DFT results

| Crystal | Space group | Case | Functional | Remark | Calculated band gap [eV] | lab value |
|---|---|---|---|---|---|---|
| NbWS4 | C2/m | - | DFT (r2SCAN) | - | 0.00 | - |
| AlPdTe4 | P-1 | - | hybrid DFT (HSE06) | - | 0.00 | - |
| Ga3InP3Sb | R3m | ε_biax = +1% in the (0001) plane, all other strains zero | DFT (PBEsol) | - | 0.00 | - |
| WO3 (tungsten trioxide) | P21/c | shear strain of +3.6% between the [001] and [010] directions | hybrid DFT (HSE06) | - | 3.08 | unstrained WO3 (phase not stated): band gap = 2.8 eV (indirect, approximate) |
| CdLiRbSe2 | I-4m2 | - | DD-PBE0 | - | 2.69 | - |
| CuPS3 | P42/mnm | at p = 8 GPa | DD-RSH-CAM | - | 2.18 | CuPS3 (P42/mnm) at ambient pressure: band gap = 2.2 eV (298 K, UV-vis diffuse reflectance) |
| CsCl-type PdMn | - | -1.2% biaxial strain parallel to (001) | SCAN | not the ground state | 0.00 | unstrained PdMn (P4/mmm): band gap = 0 eV (metallic, no gap) |
| InGa3As4 | P-43m | - | GW (G₀W₀@HSE06) | - | 1.17 | In0.25Ga0.75As (alloy, F-43m): band gap = 1.18 eV (film, strained on GaAs, optical measurement) |
| Hg5CdS4Te2 | P3m1 | - | hybrid DFT (HSE06) | - | 0.00 | - |
| PoSe2 | P-1 | - | r2SCANh | - | 1.14 | - |
| CuAuAl4 | I422 | - | DFT (r2SCAN) | - | 0.00 | - |
| SnBr2 (tin(II) bromide) | C2/m | ε_[100] = +0.75%, uniaxial | r2SCAN+rVV10 | - | 2.05 | unstrained SnBr2 (Pnma): band gap = 3.4 eV (powder, 300 K, diffuse reflectance) |
| wolframite-type magnesium tungstate | P2/c | +2% biaxial strain parallel to (001) | hybrid DFT (HSE06) | - | 4.93 | unstrained MgWO4 (P2/c): band gap = 4.95 eV (77 K, excitation threshold of thermally stimulated luminescence) |
| CGe2Si5 | I-42m | +0.75% shear strain between [110] and [001] | DFT (PBEsol) | doubtful: the gap is so narrow that the bands may be crossed or inverted | 0.07 | - |
| PtAg | P4/mmm | 3/3 superlattice | MS-B86bl | - | 0.00 | - |
| Y4NO3 | Pm-3m | - | HSE12s+SOC | - | 0.00 | - |